DFT results

r²SCAN+rVV10 gives cubic AlV2O4 (initial structure: Imma) (remark: not the ground state) a near-Fermi-level density of states (DOS, window half-width ≈ 0.4 eV) of 0.432 states/eV per atom and a spin polarization near the Fermi level of 99.31 %.
PBE+D3(BJ) gives NbW2MoSe8 [Pmm2, no. 25] (remark: doubtful) a near-Fermi-level density of states (DOS, window half-width ≈ 0.4 eV) of 0.263 states/eV per atom.
DFT (PBEsol) predicts that W3MoSi8 [C2/m] (+0.75% uniaxial strain along [010]) has a near-Fermi-level density of states (DOS, window half-width ≈ 0.4 eV) of 0.124 states/eV per atom, a strain-induced change in total energy of 0.887 meV/atom and a longitudinal stress in uniaxial tension (+) or compression (−) of 2.927 GPa.
WC predicts that Pt3PdSi2 [Amm2, no. 38] has a near-Fermi-level density of states (DOS, window half-width ≈ 0.4 eV) of 0.183 states/eV per atom.
DFT (r2SCAN) gives TiVO4 [C2/c] a near-Fermi-level density of states (DOS, window half-width ≈ 0.4 eV) of 0.306 states/eV per atom, a spin polarization near the Fermi level of 99.35 % and a largest local magnetic moment (spin contribution) of 0.986 μ_B.
r²SCAN+rVV10 predicts that Sn4Si4C5Ge3 [P3m1, no. 156] (+2.4% isotropic strain within the (0001) plane) has a near-Fermi-level density of states (DOS, window half-width ≈ 0.4 eV) of 0.145 states/eV per atom.
DFT (PBE) predicts that HfPtPd2Ge2 [P2/m, no. 10] (applied [100]–[010] shear of +2.4%) has a near-Fermi-level density of states (DOS, window half-width ≈ 0.4 eV) of 0.557 states/eV per atom, a strain-induced change in total energy of 1.113 meV/atom and a shear stress of 0.897 GPa.
Experimentally, unstrained CuMnSb (cubic half-Heusler, F-43m) has an ordered moment of 3.95 μB (for Mn). DFT (PBE) predicts that CuMnSb [I-4m2] (-1% biaxial strain in the (001) plane) has a near-Fermi-level density of states (DOS, window half-width ≈ 0.4 eV) of 0.380 states/eV per atom, a largest local magnetic moment (spin contribution) of 3.936 μ_B, a strain-induced change in total energy of 1.189 meV/atom and an avg. in-plane stress (+ = tension) of -0.914 GPa.